First-principles data

According to r²SCAN, a (12-32)-oriented KTiO4H3 surface (R3) (remark: perhaps lowered by a distortion) has a surface energy σ of 0.37 J m⁻².
According to GGA-PBEsol, Ta3ZnS6 (P21/m) has a mean atomic volume of 18.5 A^3/atom.
At the r²SCAN+rVV10 level, Sc3BC3 (P4/mmm) shows a crystallographic density D_x of 3.52 g cm⁻³, an energy relative to competing phases of -2 meV atom⁻¹, a cohesive energy (E_coh) of 6.71 eV per atom and an electronic density of states at the Fermi level N(E_F) of 0.29 per eV per atom.
According to r²SCAN+rVV10, IrCsTe2 (R-3m) has a formation enthalpy of -0.62 eV per atom.
At the HSE level, Al2In2LiAs3Se2 (I-4m2) shows a calculated lowest direct bandgap of 1.82 eV.
According to r²SCAN+rVV10, NaLiC2O4 (P-1) has a calculated band-gap energy of 3.43 eV.
According to r²SCAN, Co7Ti4Si4 (P42/nmc) has a crystallographic density D_x of 6.58 g cm⁻³, an energy relative to competing phases of 26 meV atom⁻¹, a cohesive energy (E_coh) of 5.37 eV per atom and an electronic density of states at the Fermi level N(E_F) of 0.26 per eV per atom.
When GeS2 (I-42d) is measured, the volume is 22.88 Å³/atom (diffraction). According to r²SCAN+D4, germanium(IV) sulfide (GeS2) (P-3) has a mean atomic volume of 20.6 A^3/atom.
Experiment gives LiPN2 (I-42d) a volume of 9.31 Å³/atom (diffraction). According to r²SCAN+rVV10, chalcopyrite-type LiPN2 has a mean atomic volume of 9.2 A^3/atom.
At the HSE06+D3 level, CaHg3Cd3O6(OH)Cl (P-3m1) shows a formation enthalpy of -1.09 eV per atom.
According to r²SCAN, LiAlC (P63mc) has a magnetic moment per atom of 0.00 Bohr magnetons per atom.
According to r²SCAN, LiZr2O3 (P63/mcm) has a magnetic moment per atom of 0.00 Bohr magnetons per atom.
According to r²SCAN+U, W9PoO30 (P1) has a magnetic moment per atom of 0.00 Bohr magnetons per atom.
According to r²SCAN, Li3Al2O4 (P-3m1) has a crystallographic density D_x of 2.80 g cm⁻³, an energy relative to competing phases of 40 meV atom⁻¹, a cohesive energy (E_coh) of 5.20 eV per atom and an electronic density of states at the Fermi level N(E_F) of 0.04 per eV per atom.
According to r²SCAN, Ti2Th2AlRbO10 (P21/c) has a surface energy weighted by Wulff facet area fractions of 0.63 J m⁻², a relative area of the most exposed facet family in the Wulff construction of 63 %, a flatness of the crystal's equilibrium form of 3.18, an elongation of the equilibrium crystal shape of 1.08, a Wulff shape sphericity Ψ of 0.72 and a formation energy of a 5 nm nanoparticle of -3.391 eV per atom.
According to r²SCAN, Cs4TeO5 (C2) has a G of 11 GPa and a Young modulus of 28 GPa.
At the r²SCAN+rVV10 level, AlRbTe2 (C2/c) shows a bulk elastic modulus of 23 GPa.
At the HSE level, InBi3S6 (Ia-3) shows a calculated lowest direct bandgap of 2.05 eV.
At the r²SCAN level, a (331)-oriented cubic Laves phase lanthanum dialuminide surface shows a surface energy σ of 1.11 J m⁻².
According to r²SCAN+rVV10, ZnHg2CaTe4 (I-42m) has a magnetic moment per atom of 0.00 Bohr magnetons per atom.
At the r²SCAN level, the (102) surface of Ba2Ag2O5 (P42/m) shows a surface energy σ of 0.65 J m⁻².
At the r²SCAN+U level, Rb2Cu3O4 (C2/m) shows a bulk elastic modulus of 51 GPa.
At the HSE level, magnesium chromate (MgCrO4) (C2/m) shows a calculated lowest direct bandgap of 3.78 eV.
At the r²SCAN+rVV10 level, lithium gallium sulfide (LiGaS2) (I-42d) shows a bulk elastic modulus of 50 GPa.